formula	symmetry	system	experimental value	method	remark	result
ordered MgTe0.75Se0.25	P-43m, #215	-	-	r2SCAN+D3(BJ)	doubtful: it includes the strain energy of another functional's geometry	ΔHf -1.13 eV per atom
GdRuNiSi2	I-4m2, #119	+0.75% uniaxial strain parallel to [001]	-	LDA (VWN)	-	net magnetic moment μ 1.41 μ_B/atom
ordered Sc0.5In0.5N	R-3m, #166	+4.5% uniaxial deformation along [1-100], cell otherwise fixed	-	DFT-PBE	-	effective mass of electrons 0.19 m0
Al6TeSe3S2	-	sheet, on the lattice of Ga6TeSe3S2	-	HSE06@PBE	-	calculated smallest direct gap 2.723 eV
fergusonite LaNbO4	-	under biaxial strain of +1% in the (010) plane	unstrained LaNbO4 (monoclinic fergusonite, C2/c): band gap = 4.35 eV (powder, UV-vis diffuse reflectance)	HSE06@PBE	-	calculated band-gap energy 5.61 eV
HfGe	Fm-3m	-	HfGe (Pnma): band gap = 0 eV (metallic, no gap)	optB86b-vdW	-	calculated band-gap energy 0.00 eV
La2BiAlO6	P4/mmm	-	-	DFT-r2SCAN	-	calculated band-gap energy 0.00 eV
KI3	I4/mmm, #139	-	-	PBE+D3(BJ)	doubtful	DOS within ~0.2 eV of EF 0.583 states/eV per atom
geikielite (MgTiO3)	R-3	-	volume = 10.25 Å³/atom (diffraction)	rev-vdW-DF2	-	mean atomic volume 10.5 Å3/atom
trigonal Te	P3221	-	-	r2SCAN+D3(BJ)	-	min. optical phonon freq. at Γ (imag. as negative) 88.86 1/cm
Cd6ZnS7	Cm, #8	under +1.12% shear between [100] and [010]	-	DFT-PBEsol	-	hole effective mass (harmonic mean over directions) 0.297 m0; strain energy 0.257 meV/atom; shear stress τ 0.305 GPa
NbW2RuO8	Cmmm, #65	-	-	DFT (LDA)	doubtful: it includes the strain energy of another functional's geometry	ΔHf -2.30 eV per atom
BaSrZrRuO6	Pmmm, #47	-	-	DFT-r2SCAN	doubtful	net magnetic moment μ 0.20 μ_B/atom
Sc2AgSiN4	P-6m2, #187	-	-	DFT (LDA)	doubtful	DOS within ~0.2 eV of EF 0.181 states/eV per atom
ordered Cr2Ga0.5Al0.5C	P-6m2, #187	-	-	DFT-PBE	-	mean atomic volume 11.1 Å3/atom
BaAl2PbO6	P4/mmm, #123	under 1.5 GPa pressure	-	DFT-r2SCAN	-	lattice parameter along the a axis 3.844 Å; cell parameter along the c axis 7.480 Å; crystallographic density Dx 7.430 g cm⁻³; mean nearest-neighbour distance 2.039 Å; Ba-site bond length averaged over the 12 nearest neighbours 2.766 Å
Cr3InN	Pm-3m, #221	-	-	MACE-MPA-0 (machine-learned potential)	without LO-TO splitting	ω_max(Γ) 290 1/cm
hexagonal CdTe	-	-	CdTe (F-43m): Debye temperature = 161 K (calorimetric, low-temperature heat capacity); CdTe (zincblende, F-43m): Poisson's ratio = 0.41, longitudinal speed of sound = 3.35 km/s, transverse speed of sound = 1.7 km/s (300 K)	MS2	-	elastic stiffness constant C33 70.27 GPa; elastic stiffness constant C44 11.55 GPa; Hill-averaged Poisson ratio 0.348; longitudinal sound velocity vl (polycrystalline) 3.183 km/s; vt (polycrystal) 1.539 km/s; Debye temperature ΘD from the average sound velocity 158.6 K
ordered In0.25Ga0.75Se0.25S0.75	P3m1, #156	-2% uniaxial strain parallel to [0001]	-	PBE+D3(BJ)	without LO-TO splitting	ω_max(Γ) 336 1/cm
GeBi3SbSe7	P3m1, #156	-	-	r2SCAN+rVV10	-	ΔHf -0.36 eV per atom
HgBr2	P42/nmc, #137	under biaxial strain of -2% in the (001) plane	unstrained HgBr2 (Cmc21): volume = 32.73 Å³/atom (diffraction)	DFT (LDA)	-	mean atomic volume 30.6 Å3/atom
TiPtSe2Te2	-	2D sheet, uniaxial Δa/a0 = +2%, with a the shortest lattice vector	-	DFT (LDA)	doubtful	work function 4.57 eV
Li2CdSiO4	C2/m, #12	under biaxial strain of +2.4% in the (001) plane	-	DFT-PBE	doubtful	hole effective mass (harmonic mean over directions) 1.358 m0
ordered Hf0.25Zr0.25Ti0.5O2	Cm, #8	under +3.38% shear between [010] and [100]	-	DFT-PBEsol	-	effective mass of electrons 2.11 m0
CrB2	P63/mmc, #194	using the WB2 cell parameters	unstrained CrB2 (P6/mmm): bulk modulus = 228 GPa	r2SCAN+rVV10	-	K0 139 GPa
Zr4WSi5	R-3m, #166	under 2 GPa pressure	-	DFT-r2SCAN	-	volume strain εV -1.491 %
RhCu3	Cmmm, #65	under biaxial strain of +1.5% in the (001) plane	-	PET-OMAD-S (machine-learned potential)	-	strain energy 4.481 meV/atom; direction-averaged in-plane stress σip (positive for tension) 3.932 GPa
SrMg2Bi2	P-3m1	-	-	DFT-PBE	-	mean atomic volume 32.7 Å3/atom
CuSn3O4	P4mm, #99	under biaxial strain of +3% in the (100) plane	-	rev-vdW-DF2	-	cell parameter along the c axis 9.336 Å; crystallographic density Dx 5.773 g cm⁻³; mean nearest-neighbour distance 2.129 Å; minimum first-shell coordination distance d_min of Cu 1.921 Å; longest center-to-vertex distance in the Cu coordination polyhedron 2.004 Å; out-of-plane strain normal to (100) -2.118 %
Hf2NbTiO8	P-42m, #111	+0.8% uniaxial strain parallel to [001]	-	DFT-PBE	doubtful	DOS within ~0.4 eV of EF 0.214 states/eV per atom; spin polarization near the Fermi level 50.04 %
tetragonal BiOBr	P4/nmm, #129	-	-	PBE+D3(BJ)	-	effective mass of electrons 0.40 m0
GeSiP2	R3m	-	-	rev-vdW-DF2	-	effective mass of electrons 0.38 m0